DFT-PBEsol run on Zn6S2Se3Te in P3m1, no. 156 finished: formation energy per atom = -0.63 eV atom⁻¹
DFT-PBEsol run on RhCu in Pmma, no. 51, uniaxial strain ε = -1.2% along [010] finished: DOS within ~0.2 eV of EF = 1.337 states/eV per atom, average vF = 2.514 10⁵ m/s, spin polarization near EF = -7.72 %, maximum local spin moment = 0.588 μB
PW91 run on Li2MnN2 in P-3m1, no. 164 finished: cell volume per atom = 8.7 A^3/atom
PBE+rVV10L run on MoFe in Cmmm finished: magnetic moment per atom = 0.00 μ_B/atom
DFT-PBEsol run on Zr2P2ClBr, freestanding sheet, both in-plane lattice constants changed by +1% (remark: doubtful: the gap is so narrow that the bands may be inverted) finished: reciprocal of the direction-averaged inverse hole effective mass = 0.424 m₀
GFN1-xTB (tight binding) run on rock-salt SiC in Fm-3m finished: longitudinal sound speed in the polycrystalline material = 11.90 km/s, transverse elastic wave velocity in the polycrystal = 7.508 km/s, θD^el = 1172 K; vs experiment: SiC (3C, F-43m): Debye temperature 1200 K (300 K); SiC (phase not stated): longitudinal speed of sound 12099 m/s (ceramic), transverse speed of sound 7.5 km/s (ceramic, 298 K, hot-pressed)
PBE0 run on Ga4TeSeS2 in P3m1, no. 156, (0001) biaxial strain, ε = -3% finished: calculated direct band gap = 1.704 eV
PET-OMat-S (machine-learned potential) run on cubic spinel ZnAl2S4 finished: cell volume per atom = 18.3 A^3/atom; vs experiment: volume 17.88 Å³/atom (diffraction)
DFT-PBE run on InAlPSb in Pmm2, no. 25, [010]–[100] shear strain: +1.5% (remark: without LO-TO splitting) finished: ω_max(Γ) = 350 1/cm
DFT-PBEsol run on ZrSi3O8 in C2, no. 5, [010]–[100] shear strain: +3% finished: E(ε) − E(0) = 1.135 meV per atom, shear stress τ = 0.709 GPa
HSE06@PBE run on GaBPSb in P3m1, no. 156, (10-10) biaxial strain, ε = +0.8% finished: calculated bandgap energy = 1.12 eV
HSE03 run on NaMnO2 in P-1, no. 2 finished: calculated bandgap energy = 3.74 eV